Simulation summary

Crystal  Symmetry  Case  experiment  Theory  Remark  Result
Hf-Co-Zn compound Hf2Co3Zn  P-3m1, trigonal  -  -  r²SCAN  -  calculated energy gap 0.00 eV
SnGePb4  P-3m1  at 2 GPa  -  r²SCAN  -  volume 35.4 A^3/atom
C6H2B2Cl2Se4  P-1, triclinic  2 GPa  -  HSE06+D3  -  ρ_calc 2.952 g/cm3; mean nearest-neighbour distance 1.521 angstrom; avg. NN distance at the Se site (2 neighbors) 1.898 angstrom
LaCu5  F-43m  -  LaCu5 (P6/mmm): formation enthalpy = -75.7 kJ/mol (298 K)  r²SCAN  -  formation energy per atom -0.09 eV per atom
VZnGa2  I-4m2  +2.4% uniaxial strain along [001]  -  PBEsol  -  calculated energy gap 0.00 eV
yttrium indium nitride (Y3InN2)  P6_3/mmc, hexagonal  -  -  PBEsol  -  DOS within ~0.4 eV of E_F 0.412 states/eV per atom
Pd6SbTe2  I4mm  -  -  LDA  -  DOS within ~0.2 eV of E_F 0.567 states/eV per atom
MoNb2WSe8  Pmm2  -  -  r2SCAN+D3(BJ)  -  DOS within ~0.4 eV of E_F 0.476 states/eV per atom; arithmetic mean of the Voigt and Reuss shear moduli 30.91 GPa; VRH Young's modulus 76.83 GPa; Poisson's ratio (Voigt–Reuss–Hill average) 0.243
cesium barium iodide (CsBaI3)  Cmcm, orthorhombic  -  -  evGW@r2SCAN  -  calculated energy gap 6.58 eV
Mg3RuPd2InGe2  Amm2, orthorhombic  -  -  rev-vdW-DF2  -  DOS within ~0.2 eV of E_F 0.433 states/eV per atom
Ge2H4O2SSe  Pc  at 3 GPa  -  GAM  -  calculated direct band gap 2.891 eV
Zn2Cd2S2SeTe  C2  -  -  GAM  -  optical transition energy (median) 4.762 eV
Sc-Pd-Sn compound ScPd6Sn2  P-62m, hexagonal  -  -  r²SCAN  -  volume 16.8 A^3/atom
Co-In-Al compound Co6In5Al  Cmmm, orthorhombic  -  -  r2SCAN+rVV10  doubtful: it includes the strain energy of another functional's geometry  formation energy per atom 0.09 eV per atom
gold cobalt tin sulfide (Au4CoSn2S7)  C2, monoclinic  -  -  MACE-MPA-0 (machine-learned potential)  not the ground state  formation energy per atom -0.16 eV per atom
titanium tantalum carbide (Ti4TaC5)  I4/m, tetragonal  15 GPa  -  LDA  -  DOS within ~0.2 eV of E_F 0.218 states/eV per atom
nickel zinc mercury germanide (Ni8Zn5HgGe2)  Cmmm, orthorhombic  -  -  r²SCAN  -  volume 12.3 A^3/atom
Li-Ru-Ni-Ga compound LiRuNiGa  F-43m, cubic  -  -  LDA  -  volume 11.6 A^3/atom
CePt4In  F-43m  -  -  HSE06  -  DOS within ~0.2 eV of E_F 0.543 states/eV per atom
hafnium molybdenum nitride (HfMo3N2)  P4mm, tetragonal  -  -  HSE06  -  bulk modulus B 301 GPa
yttrium tantalum oxide (Y3TaO7)  Cmcm, orthorhombic  +2.25% shear, axes [001] and [100]  -  PET-OMAD-S (machine-learned potential)  -  E(ε) − E(0) 1.934 meV/atom; shear stress 2.125 GPa
palladium germanide (Pd4Ge)  P-1, triclinic  -  -  PBEsol  without LO-TO splitting  highest-frequency Γ mode without LO–TO splitting 244 cm-1
titanium niobium antimonide (Ti2NbSb)  Ama2, orthorhombic  (001) plane strained biaxially by -0.75%  -  r²SCAN  -  a-axis lattice constant 5.197 angstrom; unit-cell parameter b 7.265 angstrom; lattice parameter c 7.542 angstrom; ρ_calc 7.241 g/cm3; mean nearest-neighbour distance 2.683 angstrom; shortest Ti–X distance (X in the first shell) 2.599 angstrom
indium chromium nickel selenide (InCr4NiSe8)  F-43m, cubic  ε_[001] = +1.5%, uniaxial  -  PBEsol  doubtful  net magnetic moment μ 0.78 μ_B/atom
C12H14Cl4N4O2Pt  P-1, triclinic  4.5 GPa  -  LDA  doubtful  reciprocal of the direction-averaged inverse hole effective mass 3.972 m0
MgGeO2  Cm, monoclinic  -  -  r2SCAN+rVV10  -  calculated direct band gap 3.434 eV
BaPtTeS6  P-31c, trigonal  -  -  SCAN0  doubtful: it includes the strain energy of another functional's geometry  ΔE relative to the P312 configuration 0.371 meV/atom
Ni-Ta-Al compound Ni2TaAl  P4/mmm, tetragonal  -  Ni2TaAl (Fm-3m): Debye temperature = 299 K (calorimetric, low-temperature specific heat)  PBEsol  -  Debye temperature from elastic constants 402.4 K
AuBiOS  Cmme  -  -  GAM  -  formation energy per atom -0.51 eV per atom
strontium lead copper oxide (Sr3PbCu2O6)  P1, triclinic  C2 ordering  -  HSE06  -  calculated energy gap 0.00 eV
Ta-W-Co compound Ta5WCo4  P4/mmm, tetragonal  at the lattice parameters of Ta5WMo4  -  r²SCAN  -  transverse wave speed c_T in a polycrystalline solid 2.089 km/s; Debye temperature from elastic constants 272.5 K
NaLiRaSnSe4  I-4  -0.8% biaxial strain in the (001) plane  -  DD-r2SCANH  -  calculated energy gap 3.54 eV